Computed values

monoclinic Na3MnF6 (No. 14)
functional: r²SCAN+U+rVV10
remark: the magnetic order is undecided
largest site-resolved magnetic moment: 3.29 Bohr magnetons
μ_0M: 0.38 T
energy advantage of parallel spin alignment over the best alternative arrangement: 0.0 meV per magnetic atom

ThPt2Al2 (P4/nmm)
functional: DFT (r2SCAN)
E_f: -1.19 eV per atom

rhombohedral NaGd3As2S2 (No. 166)
functional: r²SCAN+rVV10
remark: the magnetic order is undecided
net magnetization: 0.88 μ_B/atom

orthorhombic K2Ni3S4 (No. 70)
functional: r²SCAN+rVV10
net magnetization: 0.00 μ_B/atom

monoclinic AgNiRuO4 (No. 10)
functional: r²SCAN+U
largest site-resolved magnetic moment: 1.58 Bohr magnetons
μ_0M: 0.12 T
magnitude of the spin polarisation of the Fermi-level density of states: 95 %
energy advantage of parallel spin alignment over the best alternative arrangement: -108 meV per magnetic atom

SrEu(SO3)2 (Pm)
functional: DFT (r2SCAN)
remark: the magnetic order is undecided
net magnetization: 0.70 μ_B/atom

tetragonal MgHf2Rh5B2 (No. 127)
functional: DFT-PBE
mass density: 11.04 g/cm^3
energy relative to competing phases: 24 meV atom⁻¹
cohesive energy E_c: 6.34 eV per atom
DOS(E_F): 0.27 per eV per atom

tetragonal Sr2TiVO6 (No. 127)
functional: r²SCAN+U
largest site-resolved magnetic moment: 0.78 Bohr magnetons
μ_0M: 0.00 T
energy advantage of parallel spin alignment over the best alternative arrangement: -1 meV per magnetic atom

cubic KLiMgSi (No. 216)
functional: hybrid DFT (HSE06)
computed electronic band gap: 0.29 eV

monoclinic CdMoO3(SO4) (No. 4)
functional: DFT (r2SCAN)
E_f: -1.68 eV per atom

tetragonal KMnSe2 (No. 119)
functional: DFT-PBE
mean atomic volume: 27.0 A^3/atom

cubic LiTl2BiF6 (No. 225)
functional: hybrid DFT (HSE06)
computed electronic band gap: 5.21 eV

cubic HfB6 (No. 221)
functional: DFT (r2SCAN)
E_f: 0.09 eV per atom

KInS2 (I-42d)
functional: DFT-PBE
mean atomic volume: 30.3 A^3/atom
observed: KInS2 (C2/c): volume 27.91 Å³/atom (diffraction)

orthorhombic CsCuO (No. 63)
functional: DFT-PBE
mass density: 4.29 g/cm^3
energy relative to competing phases: -64 meV atom⁻¹
cohesive energy E_c: 3.42 eV per atom

monoclinic LiSr2SiO4F (No. 11)
functional: DFT (r2SCAN)
E_f: -3.27 eV per atom

orthorhombic Cs2Pt3S4 (No. 69)
functional: HSEsol
E_f: -0.93 eV per atom

vacancy-ordered double perovskite Rb2SnBr6 (Fm-3m)
functional: DFT-PBE
mean atomic volume: 37.0 A^3/atom

tetragonal Ni2ZnAl (No. 123)
functional: DFT (r2SCAN)
mean atomic volume: 11.7 A^3/atom

orthorhombic NpPt2Ge2 (No. 64)
functional: DFT (r2SCAN)
largest site-resolved magnetic moment: 3.81 Bohr magnetons
μ_0M: 0.00 T
magnitude of the spin polarisation of the Fermi-level density of states: 0.0 %
energy advantage of parallel spin alignment over the best alternative arrangement: -191 meV per magnetic atom

orthorhombic LiCu2O2 (No. 62)
functional: hybrid DFT (HSE06)
computed electronic band gap: 2.32 eV

hexagonal SmAgPb (No. 186)
functional: DFT (r2SCAN)
mass density: 10.07 g/cm^3
energy relative to competing phases: -73 meV atom⁻¹
DOS(E_F): 0.13 per eV per atom

Na4BiSb (R3m)
functional: a learned potential, on a structure that the potential relaxed and DFT didn't
equilibrium volume V_0 from ML force field relaxation only (no DFT relaxation): 30.32 A^3/atom
formation energy from a machine-learning potential on its own relaxed structure without DFT relaxation: -0.414 eV per atom
MLIP energy above competing phases (MLIP-relaxed structure, no DFT relaxation): 72 meV atom⁻¹

hexagonal Ag12Te5S2 (No. 191)
functional: DFT-PBE
net magnetization: 0.00 μ_B/atom

LiOsO3 (R-3c)
functional: DFT (r2SCAN)
mean atomic volume: 9.9 A^3/atom

tetragonal Cs2LiAgTe4 (No. 119)
functional: DFT (r2SCAN)
mean atomic volume: 36.1 A^3/atom

monoclinic MoP2 (No. 12)
functional: DFT (r2SCAN)
net magnetization: 0.00 μ_B/atom

cubic CrMnPt6 (No. 225)
functional: DFT-PBE
net magnetization: 0.59 μ_B/atom

orthorhombic CsRbAu2 (No. 63)
functional: DFT-PBE
net magnetization: 0.00 μ_B/atom

HfTaIr4B4 (P1)
functional: DFT (r2SCAN)
mass density: 16.58 g/cm^3
cohesive energy E_c: 7.40 eV per atom
DOS(E_F): 0.33 per eV per atom

monoclinic Na3BS3 (No. 15)
functional: DFT (r2SCAN)
E_f: -1.13 eV per atom

hexagonal ScHSe (No. 187)
functional: r²SCAN+rVV10
computed lowest direct bandgap: 1.05 eV